Simulation summary

r²SCAN+rVV10 run on dhcp elemental iron [P6_3/mmc] (remark: doubtful) finished: atomic volume = 9.9 Å³ per atom [experiment: Fe (Im-3m): volume = 11.64 Å³/atom (10 K, diffraction)]
DFT-PBE run on TiWO5 [I4mm], at 10 GPa finished: atomic volume = 16.5 Å³ per atom
DFT (LDA) run on CdZn3S4 [P3m1] finished: calculated bandgap energy = 1.23 eV [experiment: Cd0.25Zn0.75S (alloy, P63mc): band gap = 3.2 eV (film, optical absorption)]
DFT-PBE run on ZrTi2NiSi4 [Pm] finished: atomic volume = 15.0 Å³ per atom